DFT results

HSE12+SOC predicts that rhombohedral ZnHgSi₂O₆ (R3, No. 146) has an atomic volume of 8.9 Å3/atom. r2SCAN gives Ti3InZn2 (P4/mmm) an atomic volume of 16.4 Å3/atom. HSE06 predicts that monoclinic ordered CdSe₀.₂₅Te₀.₇₅ (Pm, No. 6) (biaxially strained by -1.5% in the (001) plane) has an atomic volume of 33.2 Å3/atom. LAK predicts that anti-ReO3 copper(I) nitride has an atomic volume of 14.4 Å3/atom. When it is measured, the volume is 13.87 Å³/atom (diffraction). r²SCAN+D3(BJ)-ATM gives trigonal Ti₂Mo₂S₅Te₃ (P3m1, No. 156) (+0.75% axial strain in the [1-100] direction) an atomic volume of 21.5 Å3/atom. r²SCAN+SOC predicts that tetragonal Au₂InBi₂Sb (gold indium bismuth antimonide) (P-4m2, No. 115) has an atomic volume of 27.2 Å3/atom. vdW-DF2 gives orthorhombic Nb-Cu compound Nb₂Cu₃ (Immm, No. 71) an atomic volume of 15.7 Å3/atom. PBEsol predicts that trigonal InGaBP₃ (P3m1, No. 156) (-2% axial strain in the [0001] direction) has an atomic volume of 18.6 Å3/atom.